DFT-PBEsol gives a neutral missing tantalum atom in CaTaFe4 (F-43m) (24-atom cell) a density of states N(E) averaged over approximately EF ± 0.4 eV of 1.019 states/eV per atom, a spin polarisation of the electronic states near the Fermi level of -16.17 %, a cell spin magnetic moment of 23.59 μB and a maximum local spin moment of 1.685 μB. r²SCAN+D3(BJ)-ATM predicts that GaB5Sb3As3 (Cm) has a density of states N(E) averaged over approximately EF ± 0.4 eV of 0.051 states/eV per atom. DFT-PBE predicts that a neutral missing silicon atom in cobalt disilicide (CoSi2) (I4/mmm) (under -1.2% of biaxial strain in the (001) plane, 24-atom cell) has a density of states N(E) averaged over approximately EF ± 0.4 eV of 0.446 states/eV per atom. DFT-PBE predicts that Pd2PtNi5 (P4/mmm) has a density of states N(E) averaged over approximately EF ± 0.4 eV of 1.470 states/eV per atom, a spin polarisation of the electronic states near the Fermi level of -56.90 % and a maximum local spin moment of 0.783 μB. DFT-PBEsol predicts that substitutional titanium on the niobium site in A15 Nb3Pt (Pm-3n) (1 in 24) has a density of states N(E) averaged over approximately EF ± 0.4 eV of 1.011 states/eV per atom. DFT-r2SCAN gives a neutral Ru-on-Cu antisite in RuCuAl2 (P4/mmm) (32-atom cell) a density of states N(E) averaged over approximately EF ± 0.4 eV of 0.262 states/eV per atom. DFT-r2SCAN gives Au4In4SnSb3 (Amm2) a density of states N(E) averaged over approximately EF ± 0.4 eV of 0.362 states/eV per atom. revTPSS gives neutral boron at an interstitial site in AuBe (P2_13) (32-atom cell) a density of states N(E) averaged over approximately EF ± 0.4 eV of 0.152 states/eV per atom. TPSS predicts that Si7C4Ge3 (R3m) has a density of states N(E) averaged over approximately EF ± 0.4 eV of 0.226 states/eV per atom. DFT-PBEsol predicts that Ti2CO (R-3m) has a density of states N(E) averaged over approximately EF ± 0.4 eV of 0.390 states/eV per atom. DFT-PBE predicts that tetragonal Fe2B (I4/mcm) has a density of states N(E) averaged over approximately EF ± 0.4 eV of 0.784 states/eV per atom, a spin polarisation of the electronic states near the Fermi level of -16.79 % and a maximum local spin moment of 1.890 μB. Measurements on Fe2B (I4/mcm) find an ordered moment of 1.9 μB (tetragonal CuAl2-type, for Fe). DFT-PBE predicts that a neutral Ag-on-Ni antisite in NiAg2Al3 (P4/mmm) (24-atom cell) has a density of states N(E) averaged over approximately EF ± 0.4 eV of 0.304 states/eV per atom. DFT-r2SCAN predicts that TiTa2Nb2N5 (C2/m) has a density of states N(E) averaged over approximately EF ± 0.4 eV of 0.345 states/eV per atom. DFT-r2SCAN predicts that Si3CGe2 (P3m1) has a density of states N(E) averaged over approximately EF ± 0.4 eV of 0.112 states/eV per atom. RPBE predicts that Sr2Cu3O5 (Immm) (remark: doubtful) has a density of states N(E) averaged over approximately EF ± 0.4 eV of 0.493 states/eV per atom. DFT (LDA) gives ScCoSn (Fmmm) a density of states N(E) averaged over approximately EF ± 0.4 eV of 1.026 states/eV per atom and a maximum local spin moment of 0.000 μB. DFT-PBEsol predicts that tungsten (W) has a density of states N(E) averaged over approximately EF ± 0.4 eV of 0.484 states/eV per atom, an orientationally averaged unscreened plasma frequency of 7.489 eV and a (ρλ)_avg over directions of 8.371 10⁻¹⁶ Ω m². In experiments on it, the plasma energy is 7 eV (infrared surface-wave interferometry). In experiments on W (Im-3m), the product of resistivity and mean free path is 10.1 10⁻¹⁶ Ω m² (film, by Fuchs' model, Fuchs-Sondheimer fit of resistivity against thickness). WC predicts that Hg substituting for Al (site 3 of 3) in D023 ZrAl3 (I4/mmm) (4.17% Hg) has a density of states N(E) averaged over approximately EF ± 0.4 eV of 0.274 states/eV per atom. DFT-PBEsol gives substitutional antimony on the arsenic site in BaCu2PAs (I4mm) (1 in 5) a density of states N(E) averaged over approximately EF ± 0.4 eV of 0.450 states/eV per atom. DFT-r2SCAN predicts that a neutral carbon-on-aluminum antisite in Zr5Al2C3 (C2/m) (30-atom cell) has a density of states N(E) averaged over approximately EF ± 0.4 eV of 0.323 states/eV per atom. DFT-PBE predicts that substitutional lanthanum on the yttrium site in C15 YRh2 (25% La) has a density of states N(E) averaged over approximately EF ± 0.4 eV of 0.681 states/eV per atom. DFT-PBEsol predicts that Pt3Au (C2/c) (remark: doubtful) has a density of states N(E) averaged over approximately EF ± 0.4 eV of 1.130 states/eV per atom. AM05 predicts that a neutral missing silver atom (next to 8 Ag and 4 Au) in AuAg9InSn (P4mm) (24-atom cell) has a density of states N(E) averaged over approximately EF ± 0.4 eV of 0.306 states/eV per atom. DFT-PBE gives a neutral Ga-on-Mo antisite in A15 Mo3Ga (Pm-3n) (32-atom cell) a density of states N(E) averaged over approximately EF ± 0.4 eV of 0.519 states/eV per atom.